Computed values

With PET-OMat-S (machine-learned potential), we obtain for TiMo2 (space group P63/mmc) (remark: without LO-TO splitting) a maximum zone-center phonon frequency (no LO-TO splitting) of 341 1/cm. Calculations on tetragonal CrFePt6 (space group P4/mmm) with PET-OMat-S (machine-learned potential) (remark: without LO-TO splitting) yield a maximum zone-center phonon frequency (no LO-TO splitting) of 213 1/cm. Calculations on trigonal RbAgSiH<sub>6</sub> (space group No. 149) with SevenNet-0+D3(BJ) (machine-learned potential) (remark: without LO-TO splitting) yield a maximum zone-center phonon frequency (no LO-TO splitting) of 1601 1/cm. With PET-OMat-S (machine-learned potential), we obtain for tetragonal Mn<sub>3</sub>Ag<sub>2</sub> (space group No. 139) (remark: without LO-TO splitting) a maximum zone-center phonon frequency (no LO-TO splitting) of 230 1/cm. In experiments on CO2 (alpha-CO2 (cubic), Pa-3), the highest zone-centre phonon is 2344 cm⁻¹ (film, 65 K, infrared transmission spectroscopy). Calculations on CO2 (space group Cmce) (at 0.5 GPa) with r2SCAN+rVV10 (remark: without LO-TO splitting) yield a maximum zone-center phonon frequency (no LO-TO splitting) of 2390 1/cm. With MACE-MPA-0 (machine-learned potential), we obtain for tetragonal TiNi<sub>4</sub>Al<sub>3</sub> (space group No. 139) (remark: without LO-TO splitting) a maximum zone-center phonon frequency (no LO-TO splitting) of 331 1/cm. With PBEsol, we obtain for tetragonal MnCd<sub>2</sub> (space group No. 123) (remark: not the ground state; without LO-TO splitting) a maximum zone-center phonon frequency (no LO-TO splitting) of 230 1/cm. Calculations on orthorhombic Ni<sub>2</sub>AgSn (space group No. 40) with PBEsol (remark: without LO-TO splitting) yield a maximum zone-center phonon frequency (no LO-TO splitting) of 230 1/cm.